First-principles data

Task: estimate the GW (G0W0@PBE) result for SrMg₂N₂ (#99).
Answer: theoretical direct band gap 2.111 eV

Q: What does GGA-PBE give for HfTi7Si8 (Pmmm)?
A: The theoretical E_gap is 0.0 eV.

Q: What does PET-OMAD-S (machine-learned potential) give for ordered Hg₃P₀.₅As₀.₅ (#187)?
A: The ΔHf is 0.3 eV atom⁻¹.

Experiment gives unstrained CuBr (F-43m) a volume of 23.03 Å³/atom (diffraction).
Task: estimate the DFT-LDA result for gamma-CuBr (F-43m) (+1.6% uniaxial strain along [110]) (remark: doubtful: the cell may not be fully relaxed).
Answer: volume per atom 21 Å³ per atom

Q: What does GGA-PBEsol give for Ni₃GeSi₂ (#11)?
A: The ΔHf is -0.4 eV atom⁻¹.

Q: What does optB86b-vdW give for ordered Mg₀.₇₅Zn₀.₂₅O (#123)?
A: The volume per atom is 10 Å³ per atom.

Task: estimate the SevenNet-0 (machine-learned potential) result for SnSi2O6 (C2) (at 4 GPa).
Answer: volume per atom 13 Å³ per atom

Q: What does PW91 give for LiCu2 (I4/mmm)?
A: The density of electronic states g(E) within roughly 0.2 eV on either side of the Fermi level is 0.307 states/eV per atom.

In experiments on unstrained TaN (P-62m), the volume is 11.34 Å³/atom (diffraction).
Task: estimate the AM05 result for TaN (P-62m) (-3% biaxial strain in the (0001) plane).
Answer: volume per atom 11 Å³ per atom

Task: estimate the PBE+U result for Fe₂V₂O₇ (#43).
Answer: ΔHf -2.1 eV atom⁻¹

As measured, Pd3Fe (atomically ordered cubic (Cu3Au type), Pm-3m) has a bulk modulus of 188 GPa (single crystal, high-pressure single-crystal neutron diffraction).
Task: estimate the MACE-MPA-0 (machine-learned potential) result for Pd₃Fe (#221) (with the lattice vectors of Ni₃Fe).
Answer: bulk modulus B0 609 GPa

Q: What does DFT-LDA give for SbNbO₄ (#65)?
A: The average electron effective mass is 0.21 m_e.